Computed values

Calculations on Ba2LuSbO6 (Fm-3m, #225) with revTPSS yield a V/N of 14.4 Å3/atom.

With r2SCAN+rVV10, we obtain for Zr2RhGe (P21/m, #11) a V/N of 18.7 Å3/atom.

Calculations on KRb2InCl6 (R-3, #148) with PET-OMAD-S+D3(BJ) (machine-learned potential) yield a V/N of 29.4 Å3/atom.

Calculations on LiLuC2O6 (R-3) (+1.6% uniaxial strain along [0001]) with MACE-MPA-0 (machine-learned potential) yield a V/N of 10.8 Å3/atom.

With r2SCAN, we obtain for RhPt (P4/nmm, #129) a V/N of 14.6 Å3/atom.

Calculations on RbMgAuTe2 (Cmme) with PET-OMAD-S (machine-learned potential) yield a V/N of 32.9 Å3/atom.

Calculations on PtNiB2 (Pmn21, #31) with HSE06 yield a V/N of 9.5 Å3/atom.

Calculations on Co4Al3Si (Im-3m, #229) with PBEsol yield a V/N of 11.0 Å3/atom.

Calculations on Ge3SiC4 (Pm) with SOGGA yield a V/N of 11.8 Å3/atom.

Calculations on Ta2MoLi (P4/mmm, #123) with r2SCAN yield a V/N of 16.1 Å3/atom.

Calculations on alpha-Bi2SeO5 (uniaxial strain ε = +0.8% along [001]) with r2SCAN+D3(BJ) yield a V/N of 15.9 Å3/atom. As measured, unstrained Bi2SeO5 (Aem2) has a volume of 15.91 Å³/atom (293 K, diffraction).

Calculations on Cs2SrPbBi2 (P-4m2, #115) with LAK yield a V/N of 50.3 Å3/atom.

Calculations on HfZrTaN3 (C2/c, #15) with LDA yield a V/N of 11.0 Å3/atom.

Calculations on Nb2GaC MAX phase (P63/mmc) (+2.4% biaxial strain in the (11-20) plane) with HSE06 yield a V/N of 14.8 Å3/atom.

Calculations on Rb2HfCl6 (P-3m1) with r2SCAN-L yield a V/N of 27.8 Å3/atom.

With MACE-MPA-0 (machine-learned potential), we obtain for TaWAl (Fmm2, #42) a V/N of 16.2 Å3/atom.